fluorite-type cobalt disilicide (Fm-3m, #225), Al(Si), 1/16 substitution by DFT (LDA) → electronic DOS in a window of about ±0.4 eV centered on the Fermi energy 0.402 states/eV per atom
PtPdSi (I-4m2, #119), neutral Pd(Si), periodic cell with 24 atoms by DFT-PBEsol → electronic DOS in a window of about ±0.4 eV centered on the Fermi energy 0.383 states/eV per atom
YGa3 (P63/mmc, #194) by DFT-PBE → electronic DOS in a window of about ±0.4 eV centered on the Fermi energy 0.275 states/eV per atom
PdAu (R-3m, #166), neutral O(i), biaxially strained by +0.8% in the (0001) plane ({111} in cubic notation), cell of 32 atoms by WC → electronic DOS in a window of about ±0.4 eV centered on the Fermi energy 0.609 states/eV per atom
TiTaNb2N4 (P3m1, #156), neutral V(Ta), periodic cell with 32 atoms by rev-vdW-DF2 → electronic DOS in a window of about ±0.4 eV centered on the Fermi energy 0.380 states/eV per atom
SnSi2Ge3 (P3m1), In substituting for Si (site 2 of 2), 1 in 8 by DFT (r2SCAN) → electronic DOS in a window of about ±0.4 eV centered on the Fermi energy 0.125 states/eV per atom
pyrite-type ruthenium dioxide by DFT-PBEsol → electronic DOS in a window of about ±0.4 eV centered on the Fermi energy 0.487 states/eV per atom
δ-molybdenum mononitride (P63mc, #186), neutral B(i), periodic cell with 32 atoms by DFT (LDA) → electronic DOS in a window of about ±0.4 eV centered on the Fermi energy 0.416 states/eV per atom
InMnO3 (P63/mmc, #194) by DFT-PBEsol (remark: not the ground state) → electronic DOS in a window of about ±0.4 eV centered on the Fermi energy 0.170 states/eV per atom, maximum local spin moment 3.406 μB; vs experiment: InMnO3 (hexagonal manganite, P63cm): ordered moment 3.25 μB (for Mn, 1.5 K, neutron powder diffraction)
LiOs2AgO6 (R32, #155), C(O) (next to 1 Li and 2 Os), 1/24 substitution by DFT-PBE → electronic DOS in a window of about ±0.4 eV centered on the Fermi energy 0.547 states/eV per atom
IrPtGeSi (Pmc21) by optB88-vdW → electronic DOS in a window of about ±0.4 eV centered on the Fermi energy 0.180 states/eV per atom
rock-salt gallium telluride (Fm-3m, #225), neutral V(Te), periodic cell with 32 atoms by DFT-PBEsol → electronic DOS in a window of about ±0.4 eV centered on the Fermi energy 0.402 states/eV per atom
Co3Ni3P2As4 (Cm, #8), neutral Co(P) (next to 3 Co and 2 Ni), periodic cell with 24 atoms by DFT-PBE → electronic DOS in a window of about ±0.4 eV centered on the Fermi energy 0.579 states/eV per atom, spin polarisation near the Fermi level -19.25 %, net spin magnetisation per cell 3.281 μB, maximum local spin moment 1.801 μB
LaPb3 (P4/mmm, #123), neutral La(i), +1% biaxial strain in the (001) plane, 32-atom supercell by DFT-PBEsol → electronic DOS in a window of about ±0.4 eV centered on the Fermi energy 0.587 states/eV per atom
SbOBr3 (C2/m, #12), neutral Sb(i), periodic cell with 30 atoms by rVV10 (remark: doubtful: the average over energy may be far from the value at the Fermi level itself, and can even change the other way) → electronic DOS in a window of about ±0.4 eV centered on the Fermi energy 0.310 states/eV per atom
Fe3Au5 (P2/m) by LDA (VWN) → electronic DOS in a window of about ±0.4 eV centered on the Fermi energy 0.778 states/eV per atom, spin polarisation near the Fermi level -61.31 %, maximum local spin moment 2.777 μB
TaNbAsP (Imm2) by DFT-PBEsol → electronic DOS in a window of about ±0.4 eV centered on the Fermi energy 0.218 states/eV per atom
TiCd (P4/nmm, #129), Pb(Cd), 25% Pb doping by r²SCAN+rVV10 → electronic DOS in a window of about ±0.4 eV centered on the Fermi energy 0.673 states/eV per atom
nickel trialuminide (NiAl3) (Cmmm, #65), neutral V(Al) (next to 8 Al and 4 Ni), periodic cell with 48 atoms by DFT-PBEsol → electronic DOS in a window of about ±0.4 eV centered on the Fermi energy 0.404 states/eV per atom
Cr3Si-type triniobium aluminide, In(Al), 1/8 substitution by DFT (r2SCAN) → electronic DOS in a window of about ±0.4 eV centered on the Fermi energy 1.176 states/eV per atom
Si4CGe3 (R3m, #160), neutral V(Si) (site 2 of 4), periodic cell with 32 atoms by DFT (r2SCAN) → electronic DOS in a window of about ±0.4 eV centered on the Fermi energy 0.170 states/eV per atom
NdMn2Si2 (I4/mmm, #139), Ca(Nd), 1/5 substitution by DFT-PBEsol → electronic DOS in a window of about ±0.4 eV centered on the Fermi energy 1.560 states/eV per atom, spin polarisation near the Fermi level 48.94 %, net spin magnetisation per cell 30.34 μB, maximum local spin moment 2.874 μB
Pt3PdSi4 (Pm, #6), Ga(Si) (site 3 of 4), 1/16 substitution by optB88-vdW → electronic DOS in a window of about ±0.4 eV centered on the Fermi energy 0.245 states/eV per atom
Ge3Si2C (Cm), Bi substituting for Ge (next to 1 C), 1 in 18 by DFT-PBE → electronic DOS in a window of about ±0.4 eV centered on the Fermi energy 0.133 states/eV per atom
GeIn2Te4, two-dimensional (2D) nanosheet by DFT (r2SCAN) → electronic DOS in a window of about ±0.4 eV centered on the Fermi energy 0.238 states/eV per atom
A15 trivanadium silicide by revPBE (remark: doubtful) → electronic DOS in a window of about ±0.4 eV centered on the Fermi energy 1.191 states/eV per atom
NbMoSe4 (P-6m2, #187), neutral V(Mo), periodic cell with 24 atoms by PBE+D3(BJ) → electronic DOS in a window of about ±0.4 eV centered on the Fermi energy 0.702 states/eV per atom
ordered Hf0.4Zr0.2Ti0.4N (C2/m, #12), neutral V(N) (next to 3 Hf, 2 Ti and 1 Zr), periodic cell with 30 atoms by r²SCAN+SOC → electronic DOS in a window of about ±0.4 eV centered on the Fermi energy 0.405 states/eV per atom
PtCoNi2Si4 (Pm, #6) by rSCAN → electronic DOS in a window of about ±0.4 eV centered on the Fermi energy 0.269 states/eV per atom
ScCuSi (P31m), neutral Cu-on-Sc antisite, 27-atom cell by DFT (LDA) → electronic DOS in a window of about ±0.4 eV centered on the Fermi energy 0.332 states/eV per atom
TaWS4 (P-3m1, #164), neutral S(Ta), periodic cell with 36 atoms by r²SCAN+rVV10 → electronic DOS in a window of about ±0.4 eV centered on the Fermi energy 0.268 states/eV per atom
HgBa2Ca2Cu3O8 (P4/mmm, #123), neutral Cu(Ca), periodic cell with 32 atoms by DFT-PBE → electronic DOS in a window of about ±0.4 eV centered on the Fermi energy 0.269 states/eV per atom